First-principles data

PET-OMat-S (machine-learned potential) run on Cu5 Ni1 Sn2 in Amm2 finished: energy of formation = -0.03 eV/atom
DFT (LDA) run on In3V2As3 in R32 finished: density of states within about 0.2 eV of the Fermi level = 0.527 states/eV per atom, spin polarisation near the Fermi level = 28.86 %, largest spin moment on one atom = 2.316 μB
rev-vdW-DF2 run on Ge4SSe3 in Pmc21, -3% uniaxial strain along [100] finished: longest distance from Se to its first shell of neighbours = 2.615 Å, mean transverse strain = 1.490 %
DFT-r2SCAN run on InScAl2O6 in P21/c finished: volume = 10.9 Å³/atom
DFT-PBEsol run on Mg1 S2 Se2 Zn3 in P3m1, at 2 GPa finished: volume = 21.0 Å³/atom
DFT-r2SCAN run on L12 LuGa3 finished: density = 8.796 g/cm³, mean distance to the nearest neighbour = 2.949 Å, lattice constant a = 4.170 Å, mean distance from the Lu site to its 12 nearest neighbours = 2.949 Å; vs expt.: a = 4.19 Å (cubic AuCu3-type, powder X-ray diffraction)
DFT-r2SCAN run on Bi3 Sb1 Y4 in Pm-3m, +4.5% shear strain between [110] and [001] finished: shear stress = 0.989 GPa
revPBE run on ordered Ga0.5Al0.5Sb in C2/m, -1% biaxial strain in the (001) plane (remark: doubtful: the k-mesh, or the interpolation on it, may be too coarse) finished: density of states within about 0.2 eV of the Fermi level = 0.340 states/eV per atom, mean Fermi velocity = 9.976 10⁵ m/s
PET-MAD-S 1.6 (machine-learned potential) run on BaSrZr2O6 in Fm-3m, -0.8% biaxial strain in the (111) plane finished: energy relative to the unstrained cell = 1.682 meV/atom, mean in-plane stress, positive in tension = -2.339 GPa
GW (G0W0 from PBEsol) run on alpha-quartz silicon dioxide, +3% uniaxial strain along [1-100] finished: theoretical band gap = 8.77 eV; vs expt.: unstrained SiO2 (quartz, P3121): band gap = 9.0 eV (approximate)
MACE-MPA-0 (machine-learned potential) run on ordered GaAs0.5Sb0.5 in Pmm2, +2.4% biaxial strain in the (100) plane, other dimensions held finished: energy relative to the unstrained cell = 11.37 meV/atom, mean in-plane stress, positive in tension = 2.696 GPa
DFT-PBE run on Ho3 Mn2 Si3 in Cmcm finished: energy of formation = -0.64 eV/atom